Formula, Symmetry, Case, Theory, Remark, Result, lab value
orthorhombic Ag₂Mg, Cmcm, pressure: 8 GPa, DFT (PBEsol), without LO-TO splitting, top zone-centre optical mode 301 cm⁻¹, -
hexagonal Mo₂N₃W, P6₃/mmc, -, PET-MAD-S 1.6 (machine-learned potential), -, bulk modulus K 308 GPa, -
rock-salt HfN, -, -, DFT (PBE), -, mean atomic volume 11.7 Å^3/atom, volume = 11.53 Å³/atom (diffraction)
CdTe, -, applied [110]–[001] shear of +3%, DFT (PBEsol), -, energy relative to the unstrained structure 1.887 meV per atom; shear component of the stress tensor 0.595 GPa, -
LuNbO4, Cmmm, -, SevenNet-0 (machine-learned potential), -, mean atomic volume 13.1 Å^3/atom, -
Cl₄PbSn, -, freestanding sheet, DFT (PBEsol), -, CBM depth below vacuum 4.45 eV, -
Ge4S3SeTe4, P3m1, -, rev-vdW-DF2, -, ΔEf -0.07 eV per atom, -
orthorhombic Cr₂Ge₆MgNi₄, Cmmm, -, DFT (PBE), -, maximum spin magnetic moment on a single atom 1.870 μB, -
tetragonal PbSeSnTe, P4/mmm, -, DFT (PBEsol), -, mean atomic volume 30.1 Å^3/atom, -
cubic HgLiP, F4̄3m, -, r²SCAN+D3(BJ), -, ΔEf -0.36 eV per atom, -
rhombohedral AsGa₇Sb₆, R3m, -, PET-OMat-S (machine-learned potential), -, ΔEf -0.16 eV per atom, -
monoclinic Ga₈Ni₃Y₃, Cm, -, DFT (PBE), -, magnetic moment 0.00 μB per atom, -
tetragonal HfO₆Sr₂Zr, P4/mmm, lattice fixed to that of Ba₂HfZrO₆, DFT (PBE), doubtful, directionally averaged hole effective mass (harmonic mean) 1.281 mₑ, -
In3AlP3As, R3m, -, DFT-LDA, doubtful: it includes the strain energy of another functional's geometry, ΔEf -0.28 eV per atom, -
hexagonal GeSn, P6₃mc, -, SevenNet-0 (machine-learned potential), -, single-crystal elastic constant C44 11.45 GPa, -
S₂Ti, -, "freestanding sheet, lattice fixed to that of HfS₂", DFT-LDA, -, ionization potential (IP) 6.24 eV, -